Comparing methods with experiment: volume

### SbOCl (P21/c)
| source | value | notes |
|---|---|---|
| r²SCAN | 22.99 Å³/atom | calculated |
| r²SCAN+rVV10 | 21.8 Å³/atom | calculated |
| measured | 22.66 Å³/atom | diffraction |

### NaBO2 (R-3c)
| source | value | notes |
|---|---|---|
| PBE0 | 11.01 Å³/atom | calculated |
| PBE | 11.39 Å³/atom | calculated |
| LDA | 10.15 Å³/atom | calculated |
| r²SCAN | 10.74 Å³/atom | calculated |
| PBEsol | 10.88 Å³/atom | calculated |
| measured | 11.08 Å³/atom | diffraction |

### KV4O10 (Cmcm)
| source | value | notes |
|---|---|---|
| PBE | 14.07 Å³/atom | calculated |
| BEEF-vdW | 14.36 Å³/atom | calculated |
| HSE06 | 13.43 Å³/atom | calculated |
| PBE0 | 13.4 Å³/atom | calculated |
| r²SCAN | 13.25 Å³/atom | calculated |
| measured | 13.26 Å³/atom | diffraction |

### Ba3Er4O9 (R3)
| source | value | notes |
|---|---|---|
| PBE | 16.88 Å³/atom | calculated |
| PBEsol | 16.22 Å³/atom | calculated |
| r²SCAN | 16.52 Å³/atom | calculated |
| HSE06 | 16.5 Å³/atom | calculated |
| measured | 16.76 Å³/atom | diffraction |